{"formula": "Se₂S", "sg": "P2₁, no. 4", "case": "pressure: 4 GPa", "xc": "r2SCAN+D3(BJ)", "mh* (harmonic average over directions) [mₑ]": 0.708}
{"formula": "RbBeSb", "sg": "P6₃/mmc, no. 194", "xc": "mBEEF", "ΔHf [eV atom⁻¹]": -0.3}
{"formula": "Mg2ZrTiO6", "sg": "P4/mmm", "xc": "PBEsol+U", "electron band mass [mₑ]": 0.27}
{"formula": "PtCo2PdNi4", "sg": "Pmmm", "xc": "PET-OMat-S (machine-learned potential)", "cell volume per atom [Å^3/atom]": 12}
{"formula": "C6H7FO3", "sg": "P1", "case": "at 1 GPa", "xc": "rVV10", "cell volume per atom [Å^3/atom]": 8, "experimental value": "C6H7FO3 (P1) at ambient pressure: volume = 8.39 Å³/atom (150 K, diffraction)"}
{"formula": "PdO₂F₂", "sg": "P1̄, no. 2", "xc": "DFT (LDA)", "remark": "doubtful: it relaxed to a cell whose proportions differ from the given one's by over 8%", "electron band mass [mₑ]": 1.58}
{"formula": "CdCN₂", "sg": "I4̄2d, no. 122", "case": "same cell size and shape as ZnCN₂", "xc": "DFT-PBEsol", "calculated energy gap [eV]": 2.4}
{"formula": "Ag6AsPSe8", "sg": "Pm", "xc": "PBE0", "remark": "doubtful: the cells may differ in a second way, such as a distortion that only some of them made, so their differences needn't come from the stated change", "calculated energy gap [eV]": 1.8}
{"formula": "NdGdBiSb₃", "sg": "C2/m, no. 12", "xc": "PBE+U", "ΔHf [eV atom⁻¹]": -0.7}
{"formula": "ErSH", "sg": "P6̄m2, no. 187", "xc": "DFT-r2SCAN", "highest spin moment of any atom [μB]": 2.906}
{"formula": "CaPb₃", "sg": "Pm3̄m, no. 221", "xc": "mBEEF", "cell volume per atom [Å^3/atom]": 30, "experimental value": "volume = 29.25 Å³/atom (diffraction)"}
{"formula": "Rb₃SbSeTe₃", "sg": "R3m, no. 160", "xc": "DFT-HSE06", "calculated energy gap [eV]": 1.7}